HSE06 run on Hf4C3O (space group Cmmm) finished: volume = 12.3 A^3/atom
r2SCAN+SOC run on Zn2CdAl2 (space group I4/mmm) finished: volume = 18.0 A^3/atom
WC run on LaYCuZn (space group P4mm) finished: volume = 22.4 A^3/atom
GAM run on RbICl2 (space group P63/mmc) finished: volume = 46.5 A^3/atom
PET-OMat-S (machine-learned potential) run on chalcopyrite CuAlSe2 (space group I-42d), +0.75% uniaxial strain along [110] finished: volume = 22.2 A^3/atom; vs experiment: unstrained CuAlSe2 (I-42d): volume 21.54 Å³/atom (diffraction)
SCAN run on Mg3Ga (space group Pm-3m) finished: volume = 20.0 A^3/atom
PET-OMat-S+D3(BJ) (machine-learned potential) run on BaSr2Mg6N6 (space group P-31m) finished: volume = 14.8 A^3/atom
LDA run on NaBiSe2 (space group R-3m) finished: volume = 25.6 A^3/atom
r2SCANh run on Cs2SiAsP (space group Ima2) finished: volume = 34.7 A^3/atom
SevenNet-l3i5 (machine-learned potential) run on ordered TiPtGe0.5Si0.5 (space group P-4m2), (001) biaxial strain, ε = -1.2% finished: volume = 17.4 A^3/atom
PBEsol run on SrBi2ZrO6 (space group R3), at a pressure of 4 GPa finished: volume = 14.9 A^3/atom
SevenNet-l3i5 (machine-learned potential) run on ThTlInF6 (space group P-6) finished: volume = 18.1 A^3/atom